{"formula": "AlMo4", "sg": "No. 87", "xc": "DFT (PBEsol)", "min. optical phonon freq. at Γ (imag. as negative) [cm⁻¹]": 183.4, "phonon-limited basal-plane resistivity at 300 K [μΩ cm]": 29.12, "phonon contribution to the c-axis resistivity at 300 K [μΩ cm]": 20.98, "λ_ep": 0.415, "average distance an electron travels between collisions at 300 K [nm]": 6.233}
{"formula": "AgCaGe2Si", "sg": "No. 107", "xc": "DFT-LDA", "D(E) averaged from about 0.2 eV below to about 0.2 eV above E_F [states/eV per atom]": 0.262}
{"formula": "Pd2Si (palladium silicide)", "sg": "No. 71", "xc": "HISS", "mean atomic volume [Å^3/atom]": 14, "observed": "Pd2Si (P-62m): volume = 13.94 Å³/atom (diffraction)"}
{"formula": "CaF2-type nickel disilicide", "case": "+1.2% biaxial strain in the (111) plane", "xc": "r2SCAN+rVV10", "mean atomic volume [Å^3/atom]": 13, "observed": "unstrained NiSi2 (Fm-3m): volume = 13.17 Å³/atom (diffraction)"}
{"formula": "PbSSe3Zn3", "sg": "No. 25", "xc": "GLLB-SC", "theoretical lowest direct band-gap energy E_dir [eV]": 2.270}
{"formula": "AlAuZr", "sg": "No. 216", "xc": "WC", "mean atomic volume [Å^3/atom]": 20}
{"formula": "ScVO4 (scandium vanadate)", "sg": "No. 13", "case": "at 3 GPa", "xc": "PET-OMat-S (machine-learned potential)", "mean atomic volume [Å^3/atom]": 11, "observed": "ScVO4 (I41/amd) at ambient pressure: volume = 11.79 Å³/atom (296 K, diffraction)"}
{"formula": "VPbO2", "sg": "R-3m", "case": "+2% uniaxial strain along [11-20]", "xc": "DFT (PBEsol)", "mean atomic volume [Å^3/atom]": 14}
{"formula": "Al2InMg3Y6", "sg": "No. 71", "case": "+4.5% shear strain between [010] and [001]", "xc": "DFT (PBEsol)", "remark": "without LO-TO splitting", "highest Γ-point phonon frequency [cm⁻¹]": 255}
{"formula": "HfZr2MoN4", "sg": "P3m1", "xc": "PBEsol+DMFT", "theoretical band gap [eV]": 0.0}
{"formula": "BaKSb", "sg": "No. 129", "xc": "r2SCAN meta-GGA", "median optical excitation energy [eV]": 3.314}
{"formula": "Co2Si", "sg": "Fm-3m", "case": "+2% biaxial strain in the (001) plane, other dimensions held", "xc": "r2SCAN meta-GGA", "D(E) averaged from about 0.2 eV below to about 0.2 eV above E_F [states/eV per atom]": 1.272, "mean Fermi velocity ⟨v_F⟩ [10⁵ m/s]": 2.844, "electron spin polarization in an energy window around E_F [%]": -68.32, "largest atomic spin magnetic moment [μ_B]": 0.656, "strain energy [meV/atom]": 11.18, "average in-plane normal stress (+ tensile, − compressive) [GPa]": 7.284}